Simulation summary

[GGA-PBEsol] AlB2-type NbB2 (space group P6/mmm), +1% uniaxial strain along [0001]: theoretical band-gap energy = 0.0 eV; vs expt.: unstrained NbB2 (P6/mmm): band gap = 0 eV (a metal, no gap)
[rev-vdW-DF2] NiSBr (space group Pmmn): volume per atom = 20 Å³ per atom
[GGA-PBE] ordered Sn0.25Ge0.25Si0.5O2 (space group Pm), P = 7.5 GPa: unit cell dimension a = 4.348 Å, b-axis length = 2.869 Å, lattice constant c = 8.889 Å, D_calc = 5.623 g cm⁻³, average nearest-neighbor distance ⟨dNN⟩ = 1.831 Å, distance from germanium to the closest atom in its first coordination shell = 1.870 Å
[GGA-PBEsol] Zr3SiO8 (space group Immm): directional harmonic mean hole mass ⟨1/mh*⟩⁻¹ = 1.712 m_e
[GGA-PBEsol] TiMgO3 (space group R-3c), P = 12 GPa: volume per atom = 10 Å³ per atom; vs expt.: TiMgO3 (R-3) at ambient pressure: volume = 10.25 Å³/atom (diffraction)
[GGA-PBE] Zr2Sr2P3Cl3 (space group Amm2), P = 2 GPa: longest P–X distance (X = first-shell neighbor) = 2.555 Å, relative volume change = -6.026 %
[PET-OMat-S (machine-learned potential)] HfSi5C5Sn (space group P3m1) (remark: doubtful: it includes the strain energy of another functional's geometry): E_f = -0.1 eV atom⁻¹
[DFT-LDA] GaS (space group R-3m), biaxial ε∥ = +1.2%, (0001) plane (remark: without LO-TO splitting): highest optical phonon frequency at Γ = 357 cm-1; vs expt.: GaS (3R rhombohedral R-3m): highest zone-centre phonon = 362 cm⁻¹ (film, Raman)
[GGA-PBE] WTe2, two-dimensional (2D) nanosheet, uniaxially strained in-plane by +2%, normal to a shortest lattice vector: work function Φ = 4.3 eV
[PW91] CuLi2I3 (space group P-3m1): directional harmonic mean hole mass ⟨1/mh*⟩⁻¹ = 0.944 m_e
[GGA-PBEsol] CuNaH2O2 (space group C2): theoretical smallest direct gap = 2.269 eV
[MACE-MPA-0 (machine-learned potential)] GaSc2YN4 (space group C2/m): volume per atom = 12 Å³ per atom
[PBE+U] CrZnAgF6 (space group P42nm): unit cell dimension a = 5.029 Å, lattice constant c = 9.725 Å
[GGA-PBEsol] Zr4HfC2N3 (space group R3m), P = 8 GPa: unit cell dimension a = 3.217 Å, lattice constant c = 39.34 Å, D_calc = 8.609 g cm⁻³, average nearest-neighbor distance ⟨dNN⟩ = 2.260 Å
[MACE-MPA-0+D3(BJ) (machine-learned potential)] HfCe3O8 (space group P4/mmm): volume per atom = 13 Å³ per atom
[HSE06@PBE] ordered In0.5Al0.5Sb (space group R3m), P = 2 GPa: theoretical band-gap energy = 1.1 eV